Simulation summary

When InAlO3 [#155] is calculated with DFT (PBE), the V/N is 10.9 Å3/atom.
When the (110) half-Heusler YAuPb surface (slab thickness = 9.5 Å) is calculated with DFT (PBE), the surface energy γ is 1.03 J m-2.
When an ultrathin sheet of SnGeF4 [#4] (layer count 2) is calculated with r²SCAN+rVV10+SOC (remark: doubtful), the directional harmonic mean hole mass ⟨1/mh*⟩⁻¹ is 3.764 m0.
We ran rSCAN on MgIn2S4 [#227] and found that its computed band gap is 2.16 eV.
We ran vdW-DF-C09 on IrCo3Ni2 [#164] and found that its density of states within about 0.2 eV of the Fermi energy is 1.356 states/eV per atom, its spin polarisation in the vicinity of the Fermi level is -43.59 % and its maximum spin magnetic moment on a single atom is 1.633 μ_B.
We ran r2SCAN meta-GGA on Bh CoPt [#187] and found that its V/N is 13.4 Å3/atom. Measurements on CoPt (P4/mmm) find a volume of 13.34 Å³/atom (diffraction).
We ran vdW-DF-cx on Sc5InN6 [#12] and found that its V/N is 11.5 Å3/atom.
When the (110) B2 CoFe surface [#221] (slab thickness = 7.9 Å) is calculated with vdW-DF, the magnetic moment is 2.27 μ_B/atom.
We ran DFT (PBEsol) on the (010) SnGeSb2Te5 surface [#8] (slab thickness = 12.2 Å) and found that its surface energy γ is 0.22 J m-2.
We ran r2SCAN meta-GGA on a germanium atom occupying an aluminum lattice site (Ge_Al) (site 3 of 3) in ScAlN2 [#8] (1 in every 9 substituted) and found that its computed width of the largest electronic gap close to EF is 1.288 eV and its computed energy separation between the highest filled and lowest empty states is 0.000 eV.
We ran PET-OMat-S (machine-learned potential) on the (110) D03 Mn3Si surface (slab thickness = 5.9 Å) and found that its surface energy γ is 2.29 J m-2.
When the (001) MoCr2Ge6 surface [#21] (slab thickness = 13.4 Å) is calculated with DFT-LDA (remark: doubtful), the WF is 4.45 eV.